- Lu2 O7 Si2 in Fd-3m, +1% [110] uniaxial strain: MACE-MPA-0 (machine-learned potential) volume 10 Å³ per atom [observed: unstrained Lu2 O7 Si2 (C2/m): volume = 12.51 Å³/atom (293 K, diffraction)]
- As1 Cl6 K2 Na1 in Fm-3m, P = 4 GPa: PBE+rVV10L mean electron effective mass 0.50 electron masses